{"compound": "InCd2LiSe4", "space_group": "I-42m, tetragonal", "method": "PET-OMAD-S+D3(BJ) (machine-learned potential)", "remark": "without LO-TO splitting", "highest-frequency Γ mode without LO–TO splitting [cm-1]": 372}
{"compound": "C2F3N", "space_group": "P2_1/c, monoclinic", "system": "at 1.5 GPa", "method": "rVV10", "average volume per atom [Å3/atom]": 12.7}
{"compound": "CoPtFe3Mn3", "space_group": "P4mm, tetragonal", "system": "(001) in-plane biaxial strain of +1.5%, no out-of-plane cell relaxation", "method": "r2SCAN", "magnetization M [μB/atom]": 2.51}
{"compound": "PdPtCoRu", "space_group": "Pmmm, orthorhombic", "method": "r²SCAN-L", "magnetization M [μB/atom]": 0.94}
{"compound": "Pd2Li", "space_group": "Fd-3m, cubic", "method": "LDA", "incompressibility [GPa]": 125}
{"compound": "AuTl2K3O2Te", "space_group": "P-4m2, tetragonal", "method": "TM", "average volume per atom [Å3/atom]": 28.3}
{"compound": "AuScSr2O6", "space_group": "Fm-3m, cubic", "method": "r2SCAN", "average volume per atom [Å3/atom]": 13.0}
{"compound": "PbPd7", "space_group": "Fm-3m, cubic", "method": "r²SCAN+rVV10", "average volume per atom [Å3/atom]": 15.7}
{"compound": "wurtzite-stannite Cu2CdGeS4", "space_group": "Pmn21", "system": "+1% biaxial strain in the (010) plane", "method": "HSE06", "largest S–ligand distance in the first coordination shell [Å]": 2.576, "strain component in the direction normal to (010) [%]": -0.878}
{"compound": "Ge3PO4F3", "space_group": "R3, rhombohedral", "method": "LDA", "remark": "doubtful: it includes the strain energy of another functional's geometry", "formation enthalpy [eV/atom]": -2.09}
{"compound": "UTlF6", "space_group": "R-3, rhombohedral", "method": "PBEsol+U", "largest atomic spin magnetic moment [μB]": 1.087}
{"compound": "FeGe2F6", "space_group": "P-1", "system": "-2% biaxial strain in the (001) plane", "method": "PBEsol+DMFT", "calculated VBM–CBM gap [eV]": 3.35}
{"compound": "IrY6O12", "space_group": "R-3, rhombohedral", "method": "N12", "largest atomic spin magnetic moment [μB]": 1.520}
{"compound": "AuCsTe", "space_group": "Cmcm, orthorhombic", "method": "N12", "remark": "without LO-TO splitting", "highest-frequency Γ mode without LO–TO splitting [cm-1]": 189}
{"compound": "NiInLi2F8", "space_group": "Cmmm, orthorhombic", "system": "at 9 GPa", "method": "HSE12", "magnetization M [μB/atom]": 0.08}
{"compound": "AlGaCo", "space_group": "P4_2/mmc, tetragonal", "system": "under uniaxial strain of +3% in the [001] direction", "method": "MS2", "calculated VBM–CBM gap [eV]": 0.00}
{"compound": "MgPb2Si2O7", "space_group": "P-42_1m, tetragonal", "method": "HSE06", "electron effective mass m* [mₑ]": 0.39}
{"compound": "HgCdBeSe3", "space_group": "P3m1, trigonal", "method": "r2SCAN", "hole conductivity effective mass (directional harmonic mean) [mₑ]": 0.218, "shear modulus (VRH average) [GPa]": 16.79, "VRH Young's modulus [GPa]": 45.76, "elastic modulus C11 [GPa]": 71.15, "elastic modulus C12 [GPa]": 42.56}
{"compound": "ordered AlSb0.5P0.5", "space_group": "I-42d, tetragonal", "system": "at 0.5 GPa", "method": "HSE06", "calculated VBM–CBM gap [eV]": 1.35}
{"compound": "β-indium monoselenide", "system": "at 0.5 GPa", "method": "LDA", "remark": "without LO-TO splitting", "highest-frequency Γ mode without LO–TO splitting [cm-1]": 237, "measured": "InSe (P63/mmc) at ambient pressure: highest zone-centre phonon 227 cm⁻¹ (micro-Raman at room temperature)"}
{"compound": "Mn2LaGeSi", "space_group": "I4mm, tetragonal", "system": "(001) in-plane biaxial strain of +1.5%, no out-of-plane cell relaxation", "method": "PBEsol", "magnetization M [μB/atom]": 0.72}
{"compound": "AuSr2LiO4", "space_group": "P4/mmm, tetragonal", "system": "(001) biaxial strain, ε = -2%", "method": "mBJ", "hole conductivity effective mass (directional harmonic mean) [mₑ]": 1.500}
{"compound": "monoclinic barium bismuthate", "space_group": "C2/m, monoclinic", "system": "(001) biaxial strain, ε = +1.5%", "method": "r2SCAN", "cell parameter a [Å]": 10.81, "lattice constant b [Å]": 6.249, "lattice constant c [Å]": 6.192, "mass density [g cm⁻³]": 7.752, "average nearest-neighbor distance [Å]": 2.268, "smallest first-neighbour distance of barium [Å]": 2.690, "measured": "BaBiO3 (perovskite, C2/m): a = 4.354 Å (pseudo-cubic cell parameter of monoclinic crystal, powder x-ray diffraction, on the paper's own axes); unstrained BaBiO3 (orthorhombic): density 7.88 g/cm³"}
{"compound": "GaAlZr12O2", "space_group": "R-3, rhombohedral", "system": "(0001) biaxial strain, ε = +1%", "method": "r2SCAN", "cell parameter a [Å]": 8.561, "lattice constant c [Å]": 15.13, "mass density [g cm⁻³]": 6.346, "average nearest-neighbor distance [Å]": 2.381, "smallest first-neighbour distance of oxygen [Å]": 2.278, "largest O–ligand distance in the first coordination shell [Å]": 2.282}